Experiment gives Ge (Fd-3m) a cohesive energy of 376.6 kJ/mol, or 3.903 eV per atom (enthalpy of atomisation). Experiment gives Ge (cubic, Fd-3m) a density of 5.323 g/cm³ (298 K). With r2SCAN, we obtain for Ge (germanium) (I4/mmm, #139) a D_calc of 4.98 g cm⁻³, a formation energy with respect to competing phases of 102 meV per atom, an E_coh per atom of 3.78 eV atom⁻¹ and a density of states at the Fermi level of 0.01 per eV per atom.

Calculations on C₇Cs₂N₁₀ (P1, #1) with r2SCAN+rVV10, from the elastic constants yield a longitudinal sound velocity vl (polycrystalline average) of 3.71 km s⁻¹, a vt (polycrystal) of 2.04 km s⁻¹ and a θD from the elastic constants Cij of 177 K.

With r2SCAN, we obtain for BaP2N4 (I-4m2) a cell volume per atom of 15.1 Å³/atom.

With HSE06, we obtain for As₂NiY₂ (P6₃/mmc, #194) a calculated energy gap of 0.00 eV.

With HSE06, we obtain for Be3H4ClF (P1) a calculated min. direct gap of 7.25 eV and a D_calc of 1.31 g cm⁻³.

With r2SCAN, we obtain for Ba2Ru2O7 (C2) a net magnetic moment μ of 0.00 μ_B/atom.

Measurements on ZrF4 (P42/m) find a volume of 12.04 Å³/atom (293 K, diffraction). With r2SCAN, we obtain for ZrF₄ (zirconium tetrafluoride) (P2₁/c, #14) a cell volume per atom of 12.0 Å³/atom.

With r2SCAN+rVV10, we obtain for Br₅Cu₄Tl (P3m1, #156) a compression modulus of 42 GPa.

Calculations on TlAgAsTe2 (P21/c) with r2SCAN+rVV10 yield a cell volume per atom of 29.6 Å³/atom.

Calculations on AlHf₂Ti₃ (P6̄m2, #187) with r2SCAN yield an E_f of -0.09 eV atom⁻¹.

With r2SCAN+rVV10, we obtain for GeLiN (R3̄m, #166) a cell volume per atom of 12.6 Å³/atom.

With DD-r2SCANH, we obtain for K₂P₄S₁₁ (P1, #1) an excess of the smallest direct bandgap over the fundamental bandgap at the DD-r2SCANH level of 0.05 eV.